| crystal | symmetry | case | functional | remark | result | experiment |
|---|---|---|---|---|---|---|
| elpasolite cesium lithium yttrium chloride | Fm-3m | ε_[001] = -0.8%, uniaxial | GGA-PBE | without LO-TO splitting | highest zone-center phonon frequency 267 cm⁻¹ | - |
| Hf3Ge | Pm-3n | on the lattice of Nb3Ge | GGA-PBE | - | bulk modulus 204 GPa | - |
| FePt2Ni | P4/mmm | - | MS2 | - | net magnetic moment 1.25 μB per atom | - |
| Ga5AlAs6 | Cm | - | GGA-PBE | - | hole mass (harmonic mean over directions) 0.076 m_e | - |
| yttrium niobate | P2/c | initial space group Pc | SevenNet-0 (machine-learned potential) | - | volume 12.7 Å³ per atom | YNbO4 (C2/c): volume = 12.36 Å³/atom (diffraction) |
| germanium monoselenide | F-43m | - | GGA-PBE | - | theoretical band gap 0.00 eV | GeSe (Pnma): band gap = 1.13 eV (single crystal, room-temperature absorption) |
| vanadium(III) oxide chloride | Pmmn | (001)-plane biaxial strain: -2.4% | r2SCAN+D3(BJ) | - | largest spin moment on one atom 1.873 μB; energy relative to the unstrained cell 12.58 meV/atom; mean in-plane stress, positive in tension -4.894 GPa | unstrained VOCl (Pmmn): ordered moment = 1.3 μB (for V, 2 K, neutron powder diffraction) |
| cristobalite-like boron phosphate | - | - | HSE | - | theoretical band gap 9.23 eV | - |